Computed values

r²SCAN run on La2InTe (space group Cmcm), neutral In vacancy, In-rich finished: formation energy = 2.4 eV
r2SCAN+rVV10 run on Ag2W2O7 (space group P-1) finished: formation energy = -1.8 eV/atom
r²SCAN run on Nb48InSi15 (space group P1), (1-10) facet finished: surface energy = 2.1 J/m2
G0W0 from r2SCAN run on GeSi2Se6 (space group Fdd2), start: r²SCAN finished: least direct gap by G0W0 from r2SCAN = 3.37 eV, excess of the least direct gap over the band gap by G0W0 from r2SCAN = 0.03 eV
r²SCAN run on PdGa (space group P2_13), (100) facet (remark: on (100), next to Pd) finished: barrier to splitting gaseous H2 in r2SCAN = 0.42 eV, barrier to splitting adsorbed H2 in r2SCAN = 0.58 eV, transition-state energy for splitting H2 in r2SCAN = 0.42 eV
r²SCAN run on Pr2CuAg (space group P4/mmm), neutral Cu vacancy (remark: 4f moments left out) finished: change of the net moment by a vacancy = 0.00 μB
HSE run on I-Cu2MoS4 (space group I-42m) finished: theoretical least direct gap = 2.28 eV, theoretical band gap with spin-orbit coupling = 1.91 eV
r2SCAN+rVV10 run on B2 LaZn finished: volume = 26 Å³/atom [experiment: volume = 26.37 Å³/atom (diffraction)]
r²SCAN run on Ti2GeSi (space group P21/m), dilute Ga solute finished: heat of solution of Ga = 0.08 eV, heat of solution of Ga at saturation = 0.16 eV, change of volume by one atom of Ga = 0.4 Å³
r2SCAN, from the Fermi surface run on Ti3Rh2 (space group P4/mmm) finished: mean plasma frequency = 4.07 eV
r²SCAN run on Lu7Y8MnO16(O2)8 (space group P1) finished: density = 6.97 g/cm³, energy above competing phases = 75 meV/atom, cohesive energy = 6.37 eV/atom
HSE run on cuprite (Cu2O), neutral missing O atom finished: change of the net moment by a vacancy = 0.00 μB
r2SCAN+rVV10 run on La4Pt3Te (space group P6_3/mmc) finished: density = 9.15 g/cm³, cohesive energy = 6.08 eV/atom, states at Fermi level = 0.19 per eV per atom
DD-r2SCANH with spin-orbit coupling run on MgMoO4 (space group P-1) finished: theoretical band gap = 4.8 eV [experiment: MgMoO4 (C2/m): optical gap = 4.97 eV (the energy at which the edge's Urbach tails converge, from 100 to 500 K, by optical absorption, on a single crystal)]
r²SCAN run on ScPt2In7 (space group I4/mmm), (114) facet finished: surface energy = 0.9 J/m2
a fit to the RPA's screening (on r2SCAN's bands) run on Si2BAs (space group I-42d) finished: inverse range of the screening = 1.30 Å⁻¹